Simulation summary

| formula | symmetry | system | measured | theory | result |
|---|---|---|---|---|---|
| CoMnF<sub>6</sub> | #148 | element: Co | - | PBEsol+U+V | mean linear-response U 8.72 eV; linear-response inter-site V averaged over the ligands 1.39 eV; PBEsol+U+V d-orbital weight at the VBM 19 % |
| Li<sub>3</sub>ScBi<sub>2</sub> | #72 | - | - | r²SCAN+rVV10 | theoretical direct gap E<sub>g</sub>^dir 1.02 eV |
| VPO<sub>4</sub>·H<sub>2</sub>O | #15 | - | - | a test of r²SCAN+U's magnetic order (no splitting calculated) | mean AM spin splitting at the HSE06 level 0.000 eV |
| KCdCl<sub>3</sub> | #148 | - | KCdCl3 (Pnma): formation enthalpy = -844.7 kJ/mol (298 K, quoted from Glushko's handbook) | r²SCAN+rVV10 | heat of formation -1.77 eV/atom |